Calculated properties

Calculations on cubic GeSe with rev-vdW-DF2 yield a shear modulus (VRH average) of 45.23 GPa, a VRH-averaged elastic modulus E of 108.3 GPa, a relative energy vs. the Pnma polymorph of -1.24 meV/atom, a Hill-averaged Poisson ratio of 0.197, a polycrystalline longitudinal elastic wave velocity v$_l$ of 4.620 km/s and a S-wave velocity of the polycrystalline material of 2.838 km/s. Calculations on AlN$_6$Sc$_5$ (C2/m, No. 12) ([100] axis strained uniaxially by +1.5%) with PET-OMAD-S+D3(BJ) (machine-learned potential) yield an average volume per atom of 10.5 Å³/atom. Calculations on GaAlB2N4 (P-6m2) with MACE-MPA-0+D3(BJ) (machine-learned potential) yield an average volume per atom of 10.9 Å³/atom. Calculations on α-CsCl (Pm-3m) (+1.5% biaxial strain in the (001) plane) with PBE yield a theoretical lowest direct bandgap of 4.874 eV. Experimentally, unstrained CsCl (Pm-3m) has a band gap of 8.3 eV. With TPSS, we obtain for TlMnF3 (Pm-3m) (+2.25% uniaxial strain along [001]) a highest spin moment of any atom of 4.489 Bohr magnetons. In experiments on unstrained TlMnF3 (cubic perovskite, Pm-3m), the ordered moment is 4.9 μB (for Mn, 4.2 K, neutron diffraction). With SevenNet-0 (machine-learned potential), we obtain for O$_3$TiV (R$\bar{3}$, No. 148) (biaxially strained by +2% in the (0001) plane) (remark: not the ground state) a ΔE vs. the undeformed cell of 5.589 meV/atom and a ⟨σ$_∥$⟩ (tension positive) of 4.211 GPa. With HSE06@PBE, we obtain for Nb$_2$O$_5$ (Pbam, No. 55) a theoretical band gap of 4.42 eV. In experiments on Nb2O5 (phase not stated), the band gap is 3.4 eV (approximate). With PBE+rVV10L, we obtain for As$_2$W (I4/mmm, No. 139) (at the lattice parameters of WSi$_2$) a density of states within about 0.2 eV of the Fermi energy of 0.531 states/eV per atom and an average Fermi velocity of 7.418 10⁵ m/s. Calculations on CdMgO$_4$Zn$_2$ (Pm, No. 6) ([100]–[010] shear strain: +3%) with PBEsol yield a m$_e$* of 0.16 mₑ. Calculations on CMo$_2$N$_3$Ti$_2$ (P3m1, No. 156) ([0001] axis strained uniaxially by -0.5%) with PBE (remark: doubtful) yield a total magnetic moment per atom of 0.15 μB/atom. Calculations on AlBrPRb (Cc, No. 9) ((100) biaxial strain, ε$_∥$ = +1.5%, ε$_⊥$ = 0) with PBEsol yield a theoretical lowest direct bandgap of 1.899 eV. With LDA+U, we obtain for CdHfMoO$_6$ (P312, No. 149) an average volume per atom of 12.3 Å³/atom. With LDA, we obtain for CrO$_6$SnSr$_2$ (Fm$\bar{3}$m, No. 225) a total magnetic moment per atom of 0.20 μB/atom. Calculations on HgS$_4$Zn$_3$ (Pm, No. 6) ((010) biaxial strain, ε$_∥$ = +3%, ε$_⊥$ = 0) with r2SCAN yield a ΔE vs. the undeformed cell of 18.96 meV/atom and a ⟨σ$_∥$⟩ (tension positive) of 4.511 GPa. Calculations on AlInP$_2$ (R3m, No. 160) (under 8 GPa pressure) with GW (G0W0@PBE) yield a theoretical lowest direct bandgap of 2.931 eV. In the lab, Al0.5In0.5P (alloy, F-43m) shows a smallest direct gap of 2.61 eV (film, 6e+17 carriers per cm³, p-type cladding layer in laser structure, photoreflectance). With LDA, we obtain for graphite (C) (P6$_3$/mmc, No. 194) (biaxially strained by -0.8% in the (0001) plane) an average volume per atom of 8.4 Å³/atom. In the lab, unstrained C (P63/mmc) shows a volume of 8.82 Å³/atom (diffraction). With PBE, we obtain for AgInBi2 (Immm) (+1% biaxial strain in the (001) plane) a theoretical band gap of 0.00 eV. With PBE, we obtain for Ca$_5$Ni$_2$Sb (I4/mcm, No. 140) a highest spin moment of any atom of 0.000 Bohr magnetons. Calculations on BiClSe (Pnma, No. 62) ([010]–[001] shear strain: +2.25%) with HSE06@PBE yield a theoretical lowest direct bandgap of 2.397 eV. With PBE, we obtain for Cl$_2$N$_2$Pb$_2$Si (C2/m, No. 12) (remark: without LO-TO splitting) an ω$_{max}$(Γ) of 1044 cm^-1. With LDA, we obtain for BLiS$_2$ (P3m1, No. 156) an a-axis length of 3.287 Å, a unit cell dimension c of 6.127 Å, a volumetric mass density of 2.371 g/cm^3, an average nearest-neighbor distance ⟨d$_{NN}$⟩ of 1.946 Å, a minimum distance from B to its nearest neighbors of 1.754 Å and a maximum first-shell bond length around boron of 1.754 Å. With PBE, we obtain for SeTe$_3$VW (P3m1, No. 156) (at the lattice parameters of WMoSeTe$_3$) a highest spin moment of any atom of 0.822 Bohr magnetons. Calculations on S$_3$SeZr$_2$ (P3m1, No. 156) with PBE+D3(BJ) yield a formation enthalpy of -1.41 eV per atom. Calculations on zincblende SZn ([111] axis strained uniaxially by +1%) with GW (G0W0@PBE) yield a theoretical band gap of 3.29 eV. In the lab, unstrained SZn (zinc blende, F-43m) shows a band gap of 3.7 eV.